Calculated properties

As measured, Be3Al2Si6O18 (P6/mcc) has a formation enthalpy of -9007 kJ/mol (beryl, 298 K). Calculations on Be3Al2Si6O18 (P6/mcc) with r2SCAN yield a ΔE_f of -3.1 eV per atom.
With HSEsol, we obtain for spinel-type potassium cadmium cyanide a bulk modulus B of 16 GPa.
In the lab, ZrB2 (P6/mmm) shows a = 3.169, c = 3.532 Å (C32). Calculations on AlB2-type zirconium boride (P6/mmm, no. 191) with PBE yield a cell length a of 3.171 Å and a cell parameter along the c axis of 3.543 Å.
Calculations on cesium triiodogermanate (R3m, no. 160) with vdW-DF-cx yield a ΔE_f of -0.9 eV per atom.
Experiment gives Co3O4 (Fd-3m) a highest zone-centre phonon of 690 cm⁻¹ (roughly, at room temperature, by Raman scattering, on a polycrystal). Calculations on Co3O4 (Fd-3m) with revPBE (remark: without LO-TO splitting) yield a highest phonon wavenumber at q = 0 (without LO–TO splitting) of 608 cm^-1.
When YFe3 (R-3m) is measured, a = 5.133, c = 24.6 Å (PuNi3 type). With PBE, we obtain for YFe3 (R-3m) a cell length a of 5.088 Å and a cell parameter along the c axis of 24.265 Å.
When Rh (Fm-3m) is measured, the shear modulus is 149 GPa, the Young's modulus is 372 GPa (fcc), the Poisson's ratio is 0.26 (fcc, 293 K), the C11 is 413 GPa (single crystal) and the C12 is 194 GPa (single crystal). Calculations on fcc elemental rhodium with PBE0 yield an isotropic modulus of rigidity of 181 GPa, a Young's modulus (isotropic average) of 450 GPa, a polycrystalline Poisson's ratio ν of 0.245, an elastic modulus C11 of 479 GPa, an elastic modulus C12 of 202 GPa and an elastic modulus C13 of 202 GPa.
Calculations on Rb₃Ti₃O(PO₄)₃(P₂O₇) (Pca2₁, no. 29) with LAK yield a cell volume per atom of 14 Å³/atom.
In the lab, PdPb2 (I4/mcm) shows a volume of 22.95 Å³/atom (diffraction). Calculations on PdPb₂ (I4/mcm, no. 140) with SCAN yield a cell volume per atom of 23 Å³/atom.
Calculations on Ba2BiFeS5 (Pnma) with HSEsol yield a Debye temperature (Θ_D) of 227 K.
Experimentally, Pb3O4 (P42/mbc) has a volume of 18.20 Å³/atom (293 K, diffraction). Calculations on trilead tetraoxide (P4₂/mbc, no. 135) with HSE06 yield a cell volume per atom of 19 Å³/atom.
Calculations on Rb2Cu2TiS4 (P42/mcm) (on the r2SCAN structure) with mBJ yield a calculated direct band gap of 2.11 eV.
Calculations on tetragonal CsAuCl3 perovskite (I4/mmm) with PBE yield a ΔE_f of -1.1 eV per atom.
Calculations on cadmium silicon diphosphide chalcopyrite with vdW-DF3-opt2 yield an elastic modulus C33 of 104 GPa, an elastic modulus C44 of 53.1 GPa and an elastic modulus C66 of 50.3 GPa.
In the lab, RbCuZrS3 (Cmcm) shows a = 3.76 Å (single crystal, 293 K, single-crystal X-ray diffraction, on the paper's own axes). With B3LYP, we obtain for RbCuZrS₃ (Cmcm, no. 63) a cell length a of 3.839 Å, a unit-cell parameter b of 15.069 Å and a cell parameter along the c axis of 9.985 Å.
Measurements on Zr2Co (I4/mcm) find a formation enthalpy of -79.19 kJ/mol (298 K, direct synthesis calorimetry). Calculations on Zr2Co (I4/mcm) with RPBE yield a ΔE_f of -0.2 eV per atom.
Calculations on Be₃Mn₄Si₃O₁₂S (P4̄3n, no. 218) with HSE06+D3 (remark: D3 may have made this false) yield an elastic modulus C33 of 178 GPa, an elastic modulus C44 of 55.4 GPa and an elastic modulus C66 of 55.4 GPa.
Calculations on chalcopyrite manganese germanium diarsenide with vdW-DF-cx yield a spin contribution to the Mn magnetic moment of 3.66 μB.
In experiments on CdS (F-43m), the volume is 24.81 Å³/atom (diffraction). Calculations on hawleyite (cadmium monosulfide) with HSEsol yield a cell volume per atom of 25 Å³/atom.
With r²SCANh, we obtain for monoclinic sodium aluminum hexafluoride a calculated direct band gap of 9.17 eV.
With MS2, we obtain for BaV₂O₆·H₂O (P2₁2₁2₁, no. 19) a cell length a of 7.378 Å, a unit-cell parameter b of 8.984 Å and a cell parameter along the c axis of 9.928 Å.
Measurements on MnPtSn (F-43m) find an ordered moment of 3.52 μB (cubic half-Heusler, for Mn, 2 K, powder neutron diffraction). With HSE06, we obtain for half-Heusler MnPtSn a spin contribution to the Mn magnetic moment of 4.37 μB.
In the lab, LiFePO4 (Pnma) shows a volume of 10.41 Å³/atom (diffraction). With HSE06+D3, we obtain for olivine lithium iron(II) phosphate (remark: D3 may have made this false) a cell volume per atom of 10 Å³/atom.
As measured, BiFeO3 (R3c) has a C44 of 40 GPa (by acoustic pump-probe spectroscopy, on a single crystal). Calculations on rhombohedral bismuth iron oxide (R3c, no. 161) with HSE06 yield an elastic modulus C33 of 142 GPa, an elastic modulus C44 of 28.5 GPa and an elastic modulus C66 of 55.7 GPa.